Simulation summary

Crystal	Space group	Case	Functional	Remark	Result	observed
BaPbHf₂O₆	Amm2, #38	neutral missing Hf atom (v_Hf), supercell of 40 atoms	HSE06	-	calculated max. energy gap near E_F 2.907 eV; calculated HOMO-LUMO gap 1.515 eV	-
ordered La₂Hf₀.₅Zr₀.₅O₅	Amm2, #38	-	HSE06	-	calculated max. energy gap near E_F 5.117 eV; calculated HOMO-LUMO gap 5.117 eV	-
ordered Ba₀.₅Sr₀.₅Te	R3̄m, #166	neutral missing Te atom (v_Te), supercell of 28 atoms	M06-SX	-	calculated max. energy gap near E_F 2.209 eV; total magnetization of the cell 0.000 Bohr magnetons; maximum spin magnetic moment on a single atom 0.000 Bohr magnetons	-
cubic perovskite barium tin oxide	-	substitutional Co on the Sn site (Co_Sn), 1 out of 8	DD-r2SCANH	doubtful	calculated max. energy gap near E_F 2.624 eV	undoped BaSnO3 (cubic perovskite, Pm-3m): band gap 2.99 eV (single crystal, 300 K, optical absorption)
HfTi3Ni4Si4	P-43m	-	r²SCAN	-	calculated max. energy gap near E_F 0.842 eV; calculated HOMO-LUMO gap 0.842 eV	-
magnesium carbonate (MgCO₃)	P321, #150	neutral missing O atom (v_O) (site 2 of 2), supercell of 45 atoms	optB88-vdW	-	calculated max. energy gap near E_F 3.503 eV; calculated HOMO-LUMO gap 3.503 eV	-
BaHgSe2	Pmc21	Cd substituting for Hg (3-fold site), 25% Cd	GW (G0W0 from PBE)	-	calculated max. energy gap near E_F 1.798 eV; calculated HOMO-LUMO gap 1.798 eV	undoped BaHgSe2 (Pmc21): band gap 1.56 eV (optical diffuse reflectance spectroscopy)
ordered Mg₀.₅Cd₀.₅S₀.₂₅Te₀.₇₅	P1, #1	-	LC-ωPBE	-	calculated max. energy gap near E_F 6.761 eV; calculated HOMO-LUMO gap 6.761 eV	-